DFT results

[DFT (r2SCAN)] hexagonal Mn3Fe2Si3 in P63/mcm: average volume per atom = 12.2 Å³ per atom
[r2SCAN+rVV10] tetragonal Gd4Te7 in P-4m2: average volume per atom = 30.6 Å³ per atom
[DFT (r2SCAN)] orthorhombic Ba2Hg3Tl3 in Amm2, ISPIN = 1: average volume per atom = 32.0 Å³ per atom
[r2SCAN+rVV10] In5Se5Br in Pmn21: average volume per atom = 26.8 Å³ per atom; vs expt.: volume 26.48 Å³/atom (diffraction)
[DFT (r2SCAN)] DyTh3Pd12 in P4/mmm: average volume per atom = 18.0 Å³ per atom
[rev-vdW-DF2] tetragonal SrCuSF in P4/nmm: average volume per atom = 16.7 Å³ per atom; vs expt.: volume 16.94 Å³/atom (diffraction)
[DFT (r2SCAN)] Sc3Al5O12 in Ia-3d: average volume per atom = 9.9 Å³ per atom
[hybrid DFT (HSE06)] orthorhombic MnAlF5 in Cmcm: average volume per atom = 12.2 Å³ per atom; vs expt.: volume 12.03 Å³/atom (diffraction)
[DFT (r2SCAN)] orthorhombic VNi2P3 in Pnma: average volume per atom = 12.6 Å³ per atom
[r2SCAN+rVV10] V in Pm-3n: average volume per atom = 13.4 Å³ per atom; vs expt.: V (Im-3m): volume 13.89 Å³/atom (diffraction)
[r2SCAN+D4] epsilon-MoO3: average volume per atom = 12.6 Å³ per atom; vs expt.: MoO3 (Pnma): volume 12.69 Å³/atom (diffraction)
[DFT (r2SCAN)] tetragonal Sr2ZnIrO6 in I4/m: average volume per atom = 12.3 Å³ per atom
[r2SCAN+rVV10] Ag2MgSiTe4 in I-4: average volume per atom = 30.7 Å³ per atom
[DFT (r2SCAN)] monoclinic HgAuSeF in P21/m: average volume per atom = 22.9 Å³ per atom
[r2SCAN+rVV10] Zr3AlC2 MAX phase in P63/mmc: average volume per atom = 15.9 Å³ per atom
[DFT (r2SCAN)] monoclinic Ni(BF4)F in C2/c: average volume per atom = 11.5 Å³ per atom
[DFT (r2SCAN)] tetragonal TaVW in P4/nmm: average volume per atom = 15.7 Å³ per atom
[r2SCAN+rVV10] triclinic Si4SeS3 in P-1: average volume per atom = 20.1 Å³ per atom
[r2SCAN+rVV10] monoclinic Ag2In2Te3Se in C2: average volume per atom = 31.9 Å³ per atom
[DFT (r2SCAN)] monoclinic Ca2Ru3O8 in C2/m: average volume per atom = 12.8 Å³ per atom
[DFT (r2SCAN)] monoclinic Sr2LuPaO6 in P21/c: average volume per atom = 15.2 Å³ per atom
[DFT (r2SCAN)] cubic Sc4PdZn3 in Im-3m: average volume per atom = 18.3 Å³ per atom
[DFT (r2SCAN)] triclinic Ca4HfN4 in P-1: average volume per atom = 16.8 Å³ per atom
[DFT (r2SCAN)] monoclinic Sr3CaAu in Cm: average volume per atom = 42.7 Å³ per atom